Computed values

Q: What does PBE+D3(BJ) give for trigonal ordered In0.5Ga0.5S0.5Se0.5 (space group P3m1)?
A: The volume is 25 Å³ per atom.

Q: What does r²SCAN+SOC give for trigonal HfNbAlC (hafnium niobium aluminum carbide) (space group P-3m1)?
A: The density of states within about 0.4 eV of the Fermi level is 0.336 states/eV per atom.

Q: What does revTPSS give for rhombohedral ordered AlP0.5Sb0.5 (space group R3m) ((0001) in-plane biaxial strain of +1%)?
A: The energy relative to the unstrained cell is 2.068 meV/atom and the mean in-plane stress, positive in tension is 1.347 GPa.

Q: What does PBE give for tetragonal TiCo2Ga intermetallic (space group P4/mmm) (remark: doubtful: it includes the strain energy of another functional's geometry)?
A: The formation energy is -0.4 eV per atom.
Experiment gives TiCo2Ga (Fm-3m) a formation enthalpy of -216.8 kJ/mol (powder, 298 K, high-temperature direct synthesis calorimetry).

Q: What does r2SCAN give for anatase-type ZrO2 (space group I41/amd)?
A: The calculated smallest direct gap is 4.691 eV.
Experimentally, ZrO2 (monoclinic, P21/c) has a smallest direct gap of 5.3 eV (electron energy loss spectroscopy).

Task: estimate the AM05 result for rhombohedral ordered Na0.5K0.5TaO3 (space group R3) (at a pressure of 2 GPa) (remark: doubtful).
Answer: hole mass (harmonic mean over directions) 1.770 m_e

Task: estimate the PBEsol result for trigonal Ce2GdO3 (cerium gadolinium oxide) (space group P-3m1).
Answer: volume 15 Å³ per atom

Task: estimate the PET-MAD-S 1.6 (machine-learned potential) result for orthorhombic ordered Rb0.5Li0.5Ge (space group Imm2).
Answer: lowest optical phonon at the zone centre (negative if imaginary) 46.96 cm⁻¹

Task: estimate the HSE06@PBE result for monoclinic SnWO5 (tin tungsten oxide) (space group Pm) (+4.5% shear, axes [001] and [010]) (remark: doubtful: the cells may differ in a second way, such as a distortion that only some of them made, so their differences needn't come from the stated change).
Answer: calculated band gap 2.4 eV

Task: estimate the HSE06@PBE result for monoclinic SrLa2P2Cl2 (space group Cc) ((001) in-plane biaxial strain of -1%).
Answer: calculated smallest direct gap 1.891 eV

Q: What does rVV10 give for Mg4HfSnO8 (space group C2/m) (remark: doubtful: it includes the strain energy of another functional's geometry)?
A: The formation energy is -2.8 eV per atom.

Q: What does PBE give for tetragonal Ba2HgFeS4 (barium mercury iron sulfide) (space group P4/mmm) (+1% (110) biaxial strain, out-of-plane dimension fixed)?
A: The density of states at the Fermi level is 0.324 states/eV per atom, the spin polarisation near the Fermi level is -79.74 % and the largest spin moment on one atom is 2.998 μB.

Task: estimate the MACE-MPA-0 (machine-learned potential) result for WMoO6 (space group Pmma).
Answer: volume 15 Å³ per atom

Task: estimate the PBE result for rocksalt NaBr.
Answer: density 3.107 g/cm³, mean distance to the nearest neighbour 3.018 Å, lattice constant a 6.036 Å and mean distance from the Br site to its 6 nearest neighbours 3.018 Å
As measured, it has a density of 3.205 g/cm³ (cubic, 290.65 K) and a = 5.97 Å (298 K).

Task: estimate the MACE-MPA-0 (machine-learned potential) result for rhombohedral PbSc2TiO6 (lead scandium titanium oxide) (space group R32).
Answer: formation energy -2.8 eV per atom

Q: What does PBEsol give for orthorhombic MnFePtCo5 intermetallic (space group Pmmm) (+1% strain applied along the [010] axis)?
A: The density of states within about 0.2 eV of the Fermi level is 1.258 states/eV per atom, the spin polarisation near the Fermi level is -36.66 % and the largest spin moment on one atom is 2.943 μB.

Task: estimate the MACE-MPA-0 (machine-learned potential) result for Cr3P (space group I-4) (+1% biaxial strain in the (001) plane) (remark: doubtful).
Answer: volume 11 Å³ per atom

Task: estimate the rSCAN result for MnP-type MoAs (space group Pnma).
Answer: density of states within about 0.2 eV of the Fermi level 0.563 states/eV per atom

Q: What does PBEsol give for Hf3ZrMo8 (space group R3m) (-1.6% biaxial strain in the (0001) plane)?
A: The density of states within about 0.4 eV of the Fermi level is 0.596 states/eV per atom, the energy relative to the unstrained cell is 8.891 meV/atom and the mean in-plane stress, positive in tension is -5.109 GPa.

Task: estimate the PBEsol result for TaNb4N5 (space group Cm) (-3% uniaxial strain along [001]).
Answer: density of states within about 0.2 eV of the Fermi level 0.115 states/eV per atom, energy relative to the unstrained cell 20.66 meV/atom and uniaxial stress, positive in tension -20.66 GPa

Q: What does HSE06@PBE give for rhombohedral LuAlO3 (lutetium aluminum oxide) (space group R3c) ((0001) in-plane biaxial strain of +0.8%)?
A: The calculated band gap is 6.9 eV.

Task: estimate the SevenNet-0 (machine-learned potential) result for V3As2Se3 (space group P-62m).
Answer: lowest optical phonon at the zone centre (negative if imaginary) -109.2 cm⁻¹

Task: estimate the PET-MAD-S 1.6 (machine-learned potential) result for monoclinic ordered TiSi0.75Ge0.25 (space group P2/m).
Answer: formation energy -0.5 eV per atom

Q: What does PBE give for orthorhombic VAsP (space group Pnma)?
A: The net magnetic moment is 0.0 μB per atom.

Q: What does r2SCAN give for SbNbO4 (space group Pna21) (+1% biaxial strain in the (001) plane) (remark: without LO-TO splitting)?
A: The highest zone-center phonon frequency is 901 cm⁻¹.

Task: estimate the r²SCAN+D3(BJ) result for GeSiN2O (space group P21) (+1% biaxial strain in the (100) plane).
Answer: calculated smallest direct gap 4.069 eV

Task: estimate the PBEsol result for rocksalt KBr (space group Fm-3m).
Answer: calculated band gap 4.3 eV
In the lab, it shows a band gap of 7.4 eV.

Q: What does GLLB-SC give for cubic Ba2ZnMoO6 (barium zinc molybdenum oxide) (space group Fm-3m) (remark: doubtful)?
A: The hole mass (harmonic mean over directions) is 0.949 m_e.

Q: What does GFN1-xTB (tight binding) give for rhombohedral ordered Ge0.75Si0.25 (space group R3m) ((11-20) in-plane biaxial strain of +2.4%)?
A: The volume is 25 Å³ per atom.

Task: estimate the GFN1-xTB (tight binding) result for B2NAs (space group R3m).
Answer: volume 10 Å³ per atom

Q: What does rigid-ion Morse (force field) give for orthorhombic ordered Ba0.5Sr0.5ZrO3 (space group Imm2)?
A: The lowest optical phonon at the zone centre (negative if imaginary) is 14.17 cm⁻¹.

Q: What does PBEsol give for monoclinic Hf2ZrGeO8 (space group P2/m) (-1.5% (001) biaxial strain, out-of-plane dimension fixed)?
A: The hole mass (harmonic mean over directions) is 1.888 m_e, the energy relative to the unstrained cell is 9.266 meV/atom and the mean in-plane stress, positive in tension is -8.136 GPa.